Calculated properties

Compound	Space group	Case	Functional	Result	observed
SnPbSeTe	P4/mmm	-	PBE	wavenumber of the lowest-lying optical phonon at the Brillouin zone centre (negative if imaginary) -81.25 cm^-1	-
RbCaBr2I	Pmma	constrained to the CsCaBr2I lattice	MACE-MPA-0 (machine-learned potential)	wavenumber of the lowest-lying optical phonon at the Brillouin zone centre (negative if imaginary) -29.77 cm^-1	-
hcp Li	-	(11-20) plane strained biaxially by +3.6%	PBE+D3	wavenumber of the lowest-lying optical phonon at the Brillouin zone centre (negative if imaginary) 92.63 cm^-1	-
beta-Si3N4	P63/m	+1% uniaxial strain along [0001]	PBEsol	wavenumber of the lowest-lying optical phonon at the Brillouin zone centre (negative if imaginary) 172.0 cm^-1; ε∞ (isotropic average) 4.319	unstrained Si3N4 (P63/m): electronic permittivity = 4
CaGa2P2	P6_3/mmc	at 1 GPa	PBE	wavenumber of the lowest-lying optical phonon at the Brillouin zone centre (negative if imaginary) 54.77 cm^-1	-
Te-I	-	(0001) plane strained biaxially by +0.75%	SevenNet-l3i5+D3(BJ) (machine-learned potential)	wavenumber of the lowest-lying optical phonon at the Brillouin zone centre (negative if imaginary) 58.29 cm^-1	-
Lu2GaAlO6	R3	-	SevenNet-0+D3(BJ) (machine-learned potential)	wavenumber of the lowest-lying optical phonon at the Brillouin zone centre (negative if imaginary) 135.3 cm^-1	-
AlH2F	P4/mmm	constrained to the GaH2F lattice	PET-MAD-S 1.6 (machine-learned potential)	wavenumber of the lowest-lying optical phonon at the Brillouin zone centre (negative if imaginary) 55.62 cm^-1	-
CuO	P6_3mc	-	PET-OMat-S (machine-learned potential)	wavenumber of the lowest-lying optical phonon at the Brillouin zone centre (negative if imaginary) 63.39 cm^-1	-
ordered Si0.5Ge0.5	R-3m	-	GFN1-xTB (tight binding)	wavenumber of the lowest-lying optical phonon at the Brillouin zone centre (negative if imaginary) 69.68 cm^-1	-
Fe2Ni	C2/m	-	MACE-MPA-0 (machine-learned potential)	wavenumber of the lowest-lying optical phonon at the Brillouin zone centre (negative if imaginary) 91.74 cm^-1	-
TiSnS4	P-3m1	(0001) plane strained biaxially by +0.8%	PBE+D3(BJ)	wavenumber of the lowest-lying optical phonon at the Brillouin zone centre (negative if imaginary) 33.08 cm^-1	-
Gd2SiWO8	I-4	-	PET-OMat-S (machine-learned potential)	wavenumber of the lowest-lying optical phonon at the Brillouin zone centre (negative if imaginary) -43.64 cm^-1	-
BaTaPO2	P4/mmm	-	PBEsol	wavenumber of the lowest-lying optical phonon at the Brillouin zone centre (negative if imaginary) -162.0 cm^-1	-
VMoN2	P-6m2	-	PET-OMAD-S (machine-learned potential)	wavenumber of the lowest-lying optical phonon at the Brillouin zone centre (negative if imaginary) 234.4 cm^-1	-
ordered Ge0.375Si0.625	Pmm2	(001) plane strained biaxially by +4.5%	Tersoff (force field)	wavenumber of the lowest-lying optical phonon at the Brillouin zone centre (negative if imaginary) 121.0 cm^-1	-
ScPb2SbO6	P4/mmm	-	r2SCAN+rVV10	wavenumber of the lowest-lying optical phonon at the Brillouin zone centre (negative if imaginary) -131.4 cm^-1	-
cubic BaF2	Fm-3m	-	PET-OMat-S (machine-learned potential)	wavenumber of the lowest-lying optical phonon at the Brillouin zone centre (negative if imaginary) 172.0 cm^-1	-
InAlAsSb	Pmm2	(001) plane strained biaxially by -1.2%	PET-MAD-S 1.6 (machine-learned potential)	wavenumber of the lowest-lying optical phonon at the Brillouin zone centre (negative if imaginary) 58.41 cm^-1	-
MgZnPI	P3m1	-	PET-OMat-S (machine-learned potential)	wavenumber of the lowest-lying optical phonon at the Brillouin zone centre (negative if imaginary) 50.83 cm^-1	-
ScVH2	Pmmm	-	PBEsol	wavenumber of the lowest-lying optical phonon at the Brillouin zone centre (negative if imaginary) 169.2 cm^-1	-
BiYO3	Pmm2	-	PBE+D3(BJ)	wavenumber of the lowest-lying optical phonon at the Brillouin zone centre (negative if imaginary) -89.97 cm^-1	-
TiTaC2	Pmmn	+1.5% shear strain between [001] and [100]	PBEsol	wavenumber of the lowest-lying optical phonon at the Brillouin zone centre (negative if imaginary) 130.8 cm^-1	-
GeSi3	R3m	+4.5% biaxial strain in the (0001) plane, other dimensions held	Tersoff (force field)	wavenumber of the lowest-lying optical phonon at the Brillouin zone centre (negative if imaginary) 137.4 cm^-1	-